orthorhombic B5C2N5 (space group Pmma) / r2SCAN / total magnetic moment per atom: 0.00 Bohr magnetons per atom
(110)-oriented orthorhombic Al2ZnSiN4 surface (space group Pmn2_1) / DD-RSH-CAM, as a correction to r2SCAN / IP (DD-RSH-CAM): 7.09 eV / EA (DD-RSH-CAM): 1.07 eV
tetragonal ordered Ga0.5Al0.5Sb (space group P-4m2) / r2SCAN / formation energy: -0.25 eV/atom
monoclinic Nb2Mg3O8 (space group P2_1/c) / r2SCAN / calculated smallest direct band-gap energy E_g,dir: 5.23 eV
sinhalite (AlMgBO4) / HSE06 / cell volume per atom: 8.6 Å³/atom; vs measured: volume 8.66 Å³/atom (diffraction)
monoclinic FeMoAs2 (space group P2_1/m), spin-unpolarized / r2SCAN / formation energy: -0.07 eV/atom
(110)-oriented orthorhombic Al2MgTe3Se surface (space group Aem2) / r2SCAN+rVV10 (remark: perhaps lowered by a distortion) / specific surface energy: 0.52 J m⁻²
LuSbBr3 (space group P-3) / HSE06 / calculated smallest direct band-gap energy E_g,dir: 1.62 eV